Simulation summary

Ru4CoNi5 [P2/m] by PBEsol → formation energy per atom 0.14 eV atom⁻¹
beta-copper(I) tetraiodomercurate(II) by rMS-RPBEl → formation energy per atom -0.17 eV atom⁻¹
SrRhAl4Si2 [P4/mmm] by LAK (remark: doubtful: it includes the strain energy of another functional's geometry) → formation energy per atom -0.51 eV atom⁻¹
cubic Au4ZrMg3 [Im-3m] by rSCAN (remark: doubtful: it includes the strain energy of another functional's geometry) → formation energy per atom -0.55 eV atom⁻¹
cubic triiron tetraselenide [Fd-3m] by LDA (remark: not the ground state; doubtful: it includes the strain energy of another functional's geometry) → formation energy per atom -0.26 eV atom⁻¹ [observed: Fe3Se4 (C2/m): formation enthalpy -235 kJ/mol (powder, 298.15 K, assessed thermochemical data)]
LiInO2 [I-42d] by SCAN+rVV10 → formation energy per atom -1.92 eV atom⁻¹
tetragonal W6AlTa [P4/mmm] by mBEEF → formation energy per atom 0.04 eV atom⁻¹
NiWO4 [P2/c] by AM05 (remark: not the ground state; doubtful: it includes the strain energy of another functional's geometry) → formation energy per atom -1.55 eV atom⁻¹ [observed: formation enthalpy -270.9 kcal/mol (298 K)]
HfRuRhIn [F-43m] by LDA → formation energy per atom -0.67 eV atom⁻¹
cubic SrBaSi [F-43m] by PET-OMat-S (machine-learned potential) → formation energy per atom -0.31 eV atom⁻¹
monoclinic Si4GeSn3 [Cm] by MS2 (remark: doubtful: it includes the strain energy of another functional's geometry) → formation energy per atom 0.18 eV atom⁻¹
hexagonal Ti2S [P6_3/mmc] by BEEF-vdW → formation energy per atom -0.96 eV atom⁻¹